Simulation summary

## CuPtAsSe2 in Cmc21
r2SCAN results
ρ_calc: 8.38 g/cm³
formation energy with respect to competing phases: -15 meV/atom
cohesive energy: 3.91 eV atom⁻¹
DOS at E_F: 0.10 per eV per atom

## tetragonal Bi3O2Se3 in I4/mmm, tetragonal, hydrogen at an interstitial site
the study of a defect (r2SCAN+rVV10, against HSE06's band edges) results
ΔH_f of the defect at E_F = E_VBM + E_g/2 in its most favorable growth limit: 0.84 eV

## hexagonal In2ZnS4 in P-3m1, trigonal
HSE06 results
calculated band gap: 1.00 eV
expt.: In2ZnS4 (hexagonal, P63mc): band gap = 2.5 eV (powder, 300 K, UV-Vis diffuse reflectance)

## tetragonal Ag3La20KS32 in I-4, tetragonal
r2SCANh results
volume: 23.9 A^3/atom

## PbZn7(O2)8 in R-3
r2SCANh results
calculated band gap: 3.72 eV

## (130)-oriented orthorhombic Zr3GeC surface in Cmcm, orthorhombic
r2SCAN results
work function Φ: 3.92 eV

## ZnBe3Se4 in P-43m, Ag on Zn's site
the study of a defect (r2SCAN, against HSE06's band edges, with one trapped carrier's self-interaction removed) results
ΔH_f of the defect at E_F = E_VBM + E_g/2 in its most favorable growth limit: 0.30 eV

## monoclinic BiGaB2O6 in C2, monoclinic
HSE06 results
calculated band gap: 5.56 eV

## Ca2ZnN2 in I4/mmm
r2SCAN+rVV10 results
net magnetic moment μ: 0.00 μB/atom

## L21 GaTiCo2, vacancy: Co
r2SCAN, with the LDA for the positron, unrelaxed results
positron lifetime at the Co vacancy: 176 ps

## orthorhombic RhFeZnO4 in Imma, orthorhombic
r2SCAN+U results
volume: 10.9 A^3/atom

## hexagonal NbYN2 in P63/mmc, hexagonal, ion: Cu, by: interstitial, directions: 1
r2SCAN (on a learned potential's structures, which DFT didn't relax again where its forces were small, with any size correction from that potential's own relaxations) results
diffusion barrier of interstitial copper along the most favourable path: 1.82 eV

## orthorhombic Zn2SrO3 in Pnma, orthorhombic
DD-r2SCANH with spin-orbit coupling results
calculated band gap: 4.28 eV

## Ag3BiSe4 in C2/m, (42-1) surface
r2SCAN results
work function Φ: 5.00 eV

## La2MoO5 in P4/m
r2SCAN results
r2SCAN high-frequency relative permittivity: 4.99

## rhombohedral GdK3I3Cl3 in R3, rhombohedral
r2SCAN+U ΔSCF, scaled to measurement results
estimated energy of the first Ce³⁺ 4f–5d absorption band: 3.50 eV

## tetragonal TaIrO4 in I41md, tetragonal
HSE06 results
calculated E_g^dir: 2.51 eV

## (211)-oriented B2 CdTm surface
r2SCAN results
surface energy per unit area: 1.24 J/m²

## rhombohedral In4CdP4S in R3m, rhombohedral
HSE06 results
calculated band gap: 1.25 eV

## triclinic Y12Si5S28 in P1, triclinic
an optimally tuned hybrid with spin-orbit coupling results
calculated band gap: 3.06 eV
expt.: Y6Si2.5S14 (alloy, hexagonal, P63): band gap = 2.4 eV

## (013)-oriented orthorhombic MnHfAs surface in Pnma, orthorhombic
r2SCAN+rVV10 results
work function Φ: 3.92 eV

## (101)-oriented monoclinic ordered Sn0.25Ge2.75N4 surface in Pm, monoclinic
r2SCAN results
remark: may be polar
surface energy per unit area: 1.70 J/m²

## (110)-oriented cubic Ga3Ni4Ti surface in Im-3m, cubic
r2SCAN results
remark: on the TiNi2Ga side of (110), with the saddle 0.69 eV below the gas
ΔE‡_diss from H2O(g) (r²SCAN): 0.00 eV

## (011)-oriented orthorhombic SO2 surface in Aea2, orthorhombic
r2SCAN+rVV10 results
remark: may be polar
surface energy per unit area: 0.31 J/m²